First-principles data

* FeRh2Pt (space group P4/mmm): PBEsol DOS near EF (about ±0.4 eV) 0.989 states/eV per atom, spin polarization near EF 6.61 %, largest on-site spin moment 3.121 Bohr magnetons
* GdCu2Ge2 (space group I4/mmm): PBEsol formation energy from the elements -0.57 eV per atom
* LaCoGe3 (space group I4mm), (100) surface, 6.5-Å-thick slab: HSE06 theoretical bandgap energy 0.00 eV [lab value: bulk LaCoGe3 (I4mm): band gap 0 eV (a metal, no gap)]
* CoAl6Ge2 (space group P31m), neutral V_{Ge} center, 27-atom simulation cell, with respect to the elemental phases: r²SCAN+SOC (remark: doubtful) E_form 1.43 eV
* WMo2Cr (space group P4/mmm): MS-PBEl (remark: doubtful: it includes the strain energy of another functional's geometry) formation energy from the elements 0.08 eV per atom
* Rb2NbF6 (space group P-3m1), O substituting for F, 8.33% O: rev-vdW-DF2 DOS near EF (about ±0.4 eV) 0.601 states/eV per atom
* CdHg3Te4 (space group R3m), Li_{Hg} center (site 2 of 3), 1 in every 12 substituted: SevenNet-l3i5+D3(BJ) (machine-learned potential) ΔE_sub -1.32 eV
* Mo2V2S5Se3 (space group P1), In_{Mo} center (next to 3 S and 3 Se), 1 in every 4 substituted: rVV10 DOS near EF (about ±0.4 eV) 0.627 states/eV per atom, spin polarization near EF 6.46 %, largest on-site spin moment 0.521 Bohr magnetons